Calculated properties

When CaTi3N4 [R-3m] is calculated with anisotropic Eliashberg theory in r²SCAN, the superconducting temperature by anisotropic Eliashberg theory in r2SCAN is 6.1 K.
We ran r²SCAN+rVV10, for the best-conducting or the mean polarisation on tetragonal OsNiCaSi₂ [I4̄m2, no. 119] and found that its energy of the lowest plasmon for the best-conducting or the mean polarisation is 18.00 eV.
We ran r²SCAN on rhombohedral IrLaS₆ [R3̄, no. 148] and found that its density is 5.42 g/cm³, its energy above competing phases is 103 meV/atom and its cohesive energy is 4.50 eV/atom.
When V2O5 [C2] is calculated with r²SCAN, of the electrons alone, at long wavelengths, the refractive index is 2.657 and the birefringence is 0.056. Experiment gives V2O5 (Pmmn) a refractive index of 2.42.
When hexagonal ZnKAs [P6₃/mmc, no. 194] is calculated with r²SCAN+rVV10, the volume is 25.7 Å³/atom. As measured, it has a volume of 26.43 Å³/atom (diffraction).
When rhombohedral FeNi₂LiO₆ [R3, no. 146] is calculated with r²SCAN+U, the volume is 9.0 Å³/atom.
We ran r²SCAN+rVV10 on Bi2O2(C4O4) [C2/m] and found that its lowest optical vibration is 51 cm⁻¹, its highest vibration at Γ, with the longitudinal shift is 1812 cm⁻¹, its total width of the hyperbolic ranges is 491 cm⁻¹ and its lowest polar vibration is 90 cm⁻¹.
When Ti₂CF₂ MXene is calculated with r²SCAN+rVV10, harmonic, the lowest optical phonon at Γ (negative if imaginary) by r2SCAN is 208 cm⁻¹, the highest phonon at Γ without the LO shift by r2SCAN is 691 cm⁻¹, the lowest phonon among the waves that double the cell (negative if imaginary) by r2SCAN is 41 cm⁻¹, the most imaginary phonon (negative, or 0 if there is none) by r2SCAN is 0 cm⁻¹, the top of the phonon spectrum by r2SCAN is 694 cm⁻¹ and the mean phonon frequency by r2SCAN is 363 cm⁻¹.
We ran GGA-PBEsol on hexagonal Zn₃Pd₂Sr [P6/mmm, no. 191] and found that its phonon-limited resistivity at 300 K along the best direction is 6.71 μΩ cm, its ratio of the highest to the lowest resistivity by direction is 2.26 and its resistivity at 300 K of a square wire 8 nm wide is 13.2 μΩ cm.
When 2H-CdI₂ is calculated with r²SCAN+D4, the lowest optical vibration at Γ is 55 cm⁻¹, the highest vibration at Γ, with the longitudinal shift is 148 cm⁻¹ and the least principal static permittivity is 5.04.
When orthorhombic Ni₃CuO₄ [Cmmm, no. 65] is calculated with r²SCAN, the formation energy is -1.03 eV/atom.
When monoclinic Bi₂CsClF₆ [C2/m, no. 12] is calculated with r²SCAN+rVV10, the lowest optical vibration at Γ is 27 cm⁻¹, the highest vibration at Γ, with the longitudinal shift is 493 cm⁻¹ and the mean frequency of the polar vibrations is 40 cm⁻¹.
We ran r²SCAN+rVV10 on rhombohedral CsCN [R3m, no. 160] and found that its density is 3.62 g/cm³, its energy above competing phases is 100 meV/atom and its cohesive energy is 4.85 eV/atom. When CsCN (Pm-3m) is measured, the density is 3.34 g/cm³.
When tetragonal Th₂N₂Te [I4/mmm, no. 139] is calculated with r²SCAN, the mass of the holes' large polaron is 0.653 mₑ, the Fröhlich coupling α of the holes is 1.38, the binding of the holes' large polaron is 53.1 meV, the mean energy of the longitudinal polar phonons is 38 meV, the electronic permittivity behind the polarons is 8.48 and the static permittivity behind the polarons is 31.9.
When hexagonal Mo₃NaS₃ [P6₃/m, no. 176] is calculated with r²SCAN+rVV10, the volume is 18.8 Å³/atom.
We ran r²SCAN+rVV10 on Na2RuONBr5 [Pmn21] (no spin) and found that its density is 3.73 g/cm³ and its cohesive energy is 3.34 eV/atom.
We ran r²SCAN+rVV10 on orthorhombic Cu₂CaNaO₄ [Amm2, no. 38] and found that its magnetic moment is 0.00 μB/atom.
When Zr5Pb3As [P63/mcm] is calculated with GGA-PBEsol, the mean linear thermal expansion at 300 K in the full quasi-harmonic approximation by PBEsol is 10.4 10⁻⁶/K and the share of the other modes' expansion at 300 K that stiffening modes cancel, by PBEsol is 0.0 %.
When orthorhombic CuI [Cmcm, no. 63] is calculated with r²SCAN+rVV10, the barrier to sliding is 5.40 meV/Å² and the barrier to sliding, at the harder gap if there are two is 5.40 meV/Å².
When tetragonal PbZrP₂O₈ [I4̄m2, no. 119] is calculated with r²SCAN, the magnetic moment is 0.00 μB/atom.
When SrCuGe3 [I4mm] is calculated with GGA-PBEsol, the logarithmic mean energy of the phonons that couple is 13.1 meV, the London penetration depth without defects is 44 nm, the coherence length without defects is 5918 nm and the product of λ and the phonons' mean square energy is 97 meV².
When tetragonal ZrGeO₄ [I4₁/amd, no. 141] (temperature: 600) is calculated with r²SCAN, the lattice thermal conductivity in its best direction at 600 K by the Boltzmann equation in r2SCAN is 7.64 W/(m K), the lattice thermal conductivity in its worst direction at 600 K by the Boltzmann equation in r2SCAN is 6.50 W/(m K), the ratio of the best direction's lattice thermal conductivity to the worst's at 600 K by the Boltzmann equation in r2SCAN is 1.18, the mean lattice thermal conductivity with one isotope of each element at 600 K by the Boltzmann equation in r2SCAN is 6.92 W/(m K), the mean width of the phonons, as a share of their frequency, at 600 K by the Boltzmann equation in r2SCAN is 3.0 % and the free path beyond which half of the heat is carried at 600 K by the Boltzmann equation in r2SCAN is 14.2 nm.
We ran r²SCAN+U on tetragonal CoK₃O₄ [I4̄2m, no. 121] and found that its density is 2.77 g/cm³ and its energy above competing phases is 102 meV/atom.
When orthorhombic PdSiS [Pca2₁, no. 29] is calculated with r²SCAN, the static dielectric constant is 23.2.